Simulation summary

BaCoSO (Cmcm), +0.75% uniaxial strain along [010] | WC | net moment 0.72 μB per atom
VPt3Se8 (P-3m1), +2% uniaxial strain along [1-100] | LDA | net moment 0.13 μB per atom
CdCu3O4 (P3m1, trigonal) | PBE | net moment 0.15 μB per atom
full-Heusler TiCo2Sn, at 3 GPa | PBE | net moment 0.50 μB per atom [experiment: TiCo2Sn (Fm-3m) at ambient pressure: saturation moment per atom 0.48 μB]